[rSCAN] RbNbF3 (Pm-3m): average DOS within approximately ±0.2 eV of the Fermi level = 1.240 states/eV per atom
[LDA (VWN)] Fe2CoCu (P2/m), (001) plane strained biaxially by +3.6%: average DOS within approximately ±0.2 eV of the Fermi level = 1.034 states/eV per atom, avg. Fermi velocity vF = 2.566 10⁵ m/s, spin polarisation near the Fermi level = -61.65 %, maximum spin magnetic moment on a single atom = 2.579 μB
[SCAN] AgPd2Sn (F-43m): average DOS within approximately ±0.2 eV of the Fermi level = 0.369 states/eV per atom, avg. Fermi velocity vF = 9.911 10⁵ m/s
[r2SCAN] Ta2NbWMo2 (Cmm2), (100) in-plane biaxial strain of +1%, no out-of-plane cell relaxation: average DOS within approximately ±0.2 eV of the Fermi level = 0.707 states/eV per atom, elastic strain energy = 5.690 meV atom⁻¹, mean biaxial stress (tension positive) = 5.244 GPa
[rVV10] VReSTe3 (P3m1): average DOS within approximately ±0.2 eV of the Fermi level = 1.014 states/eV per atom
[r2SCAN] copper monoxide (P6_3mc): average DOS within approximately ±0.2 eV of the Fermi level = 1.087 states/eV per atom, avg. Fermi velocity vF = 2.368 10⁵ m/s
[LDA (VWN)] ordered Zr0.5Ti0.5N (R-3m), (0001) plane strained biaxially by +2%: average DOS within approximately ±0.2 eV of the Fermi level = 0.404 states/eV per atom
[r2SCAN] Fe3Sn (Fm-3m): average DOS within approximately ±0.2 eV of the Fermi level = 0.931 states/eV per atom, avg. Fermi velocity vF = 3.047 10⁵ m/s, spin polarisation near the Fermi level = -65.53 %, maximum spin magnetic moment on a single atom = 2.791 μB; vs experimental value: Fe3Sn (P63/mmc): ordered moment = 2.27 μB (single crystal, for Fe, 2 K, SQUID saturation magnetisation per Fe)
[PBEsol] V2CSi (R-3m), (0001) in-plane biaxial strain of +2.25%, no out-of-plane cell relaxation (remark: doubtful: the average over energy may be far from the value at the Fermi level itself, and can even change the other way): average DOS within approximately ±0.2 eV of the Fermi level = 1.017 states/eV per atom
[rev-vdW-DF2] SnSi2CGe2 (I-4m2), (001) plane strained biaxially by +0.8% (remark: doubtful): average DOS within approximately ±0.2 eV of the Fermi level = 0.300 states/eV per atom
[LDA] lithium osmate (R-3c), (0001) plane strained biaxially by +3%: average DOS within approximately ±0.2 eV of the Fermi level = 0.516 states/eV per atom
[rev-vdW-DF2] CoCuTe3 (C2/m): average DOS within approximately ±0.2 eV of the Fermi level = 0.799 states/eV per atom, spin polarisation near the Fermi level = -21.62 %, maximum spin magnetic moment on a single atom = 0.594 μB
[PBEsol] AuAgSn3 (C2), +1.5% [100] uniaxial strain: average DOS within approximately ±0.2 eV of the Fermi level = 0.374 states/eV per atom, elastic strain energy = 0.656 meV atom⁻¹, longitudinal stress in uniaxial tension (+) or compression (−) = 0.508 GPa
[AM05] rock-salt scandium(III) nitride: average DOS within approximately ±0.2 eV of the Fermi level = 0.030 states/eV per atom, G_VRH = 166.2 GPa, E_Hill = 393.9 GPa, elastic stiffness c11 = 422.0 GPa, elastic stiffness c12 = 101.4 GPa, elastic stiffness c44 = 170.3 GPa
[r2SCAN] TiTaC2 (P4/mmm): average DOS within approximately ±0.2 eV of the Fermi level = 0.280 states/eV per atom, avg. Fermi velocity vF = 7.204 10⁵ m/s, G_VRH = 229.8 GPa, E_Hill = 550.9 GPa, elastic stiffness c11 = 600.1 GPa, elastic stiffness c12 = 187.3 GPa
[PBEsol] ordered W0.5Mo0.5N (Imm2), -1% [010] uniaxial strain: average DOS within approximately ±0.2 eV of the Fermi level = 0.406 states/eV per atom, elastic strain energy = 2.196 meV atom⁻¹, longitudinal stress in uniaxial tension (+) or compression (−) = -7.142 GPa
[PBEsol] SnTiO2Se (Pmm2), cell parameters taken from SnTiO2S: average DOS within approximately ±0.2 eV of the Fermi level = 0.066 states/eV per atom
[LDA] MnFe2Co (P2/m): average DOS within approximately ±0.2 eV of the Fermi level = 1.568 states/eV per atom, spin polarisation near the Fermi level = 19.43 %, maximum spin magnetic moment on a single atom = 2.156 μB
[BLYP] AlB2-type vanadium diboride: average DOS within approximately ±0.2 eV of the Fermi level = 0.458 states/eV per atom, avg. Fermi velocity vF = 4.456 10⁵ m/s
[PBE] TaMo4CN4 (P-6m2), cell parameters taken from TaNb4CN4: average DOS within approximately ±0.2 eV of the Fermi level = 0.479 states/eV per atom
[LDA] zinc silicon nitride (P-6m2), 8 GPa: average DOS within approximately ±0.2 eV of the Fermi level = 0.356 states/eV per atom, avg. Fermi velocity vF = 3.776 10⁵ m/s
[PBE] ordered GeZnSe0.5Te1.5 (P4/mmm), cell parameters taken from Ge2Sn2SeTe3 (remark: doubtful): average DOS within approximately ±0.2 eV of the Fermi level = 0.334 states/eV per atom
[LDA] Ru2NiCu (R-3m): average DOS within approximately ±0.2 eV of the Fermi level = 1.283 states/eV per atom, avg. Fermi velocity vF = 3.151 10⁵ m/s
[LDA] molybdenum(IV) telluride, 2D sheet, +2% in-plane uniaxial strain perpendicular to the shortest lattice vector (remark: doubtful): average DOS within approximately ±0.2 eV of the Fermi level = 0.256 states/eV per atom